| compound | space group | system | theory | remark | result | measured |
|---|---|---|---|---|---|---|
| vacancy-ordered double perovskite cesium hexachlorostannate | - | (001) plane strained biaxially by +2%, remaining dimensions unchanged | DFT (PBE) | without LO-TO splitting | highest phonon wavenumber at q = 0 (without LO–TO splitting) 280 cm⁻¹ | unstrained Cs2SnCl6 (vacancy-ordered double perovskite, Fm-3m): highest zone-centre phonon 308 cm⁻¹ (powder, Raman spectroscopy) |
| trigonal tellurium | - | - | DFT (PBEsol) | doubtful | elastic stiffness c44 46.79 GPa; ν (Hill average) 0.234; isotropic aggregate VP 3.228 km/s; transverse wave speed cT in a polycrystalline solid 1.903 km/s; Debye temperature from elastic constants 198.3 K | C44 31 GPa, Poisson's ratio 0.33 (hexagonal), longitudinal speed of sound 2610 m/s, transverse speed of sound 1.41 km/s (polycrystal, 98% dense, ultrasonic pulse-echo), Debye temperature 153 K (low temperature limit) |
| TlGaSeTe | R3m, rhombohedral | - | MACE-MPA-0+D3(BJ) (machine-learned potential) | without LO-TO splitting | highest phonon wavenumber at q = 0 (without LO–TO splitting) 230 cm⁻¹ | - |
| KCuVN2 | P-4m2 | - | DFT-LDA | - | calculated electronic band gap 0.0 eV | - |
| Sn4Ge7Si | P3m1 | +0.8% biaxial strain in the (0001) plane | DFT (PBE) | - | density of electronic states g(E) within roughly 0.4 eV on either side of the Fermi level 0.127 states/eV per atom | - |
| B2 YRh | - | pressure: 4 GPa | DFT (PBE) | without LO-TO splitting | highest phonon wavenumber at q = 0 (without LO–TO splitting) 148 cm⁻¹ | - |
| FeCo2PdB4 | Pm, monoclinic | - | revPBE | doubtful: it includes the strain energy of another functional's geometry | ΔHf -0.2 eV per atom | - |
| Hf3TiO8 | I-42m | at 4 GPa | DFT (PBE) | - | calculated electronic band gap 3.4 eV | - |
| MgHg3O4 | Pm | - | DFT (PBEsol) | - | volume 16 Å^3/atom | - |
| TiReS3Te | P3m1, trigonal | - | PBE+D3(BJ) | - | volume 20 Å^3/atom | - |
| Ta3N5 | Cmcm | +1.6% biaxial strain in the (001) plane | DFT (PBEsol) | doubtful | directionally averaged hole effective mass (harmonic mean) 0.470 m₀ | - |
| HfMoN2 | P-6m2, hexagonal | - | DFT-LDA | doubtful: it includes the strain energy of another functional's geometry | ΔHf -1.5 eV per atom | - |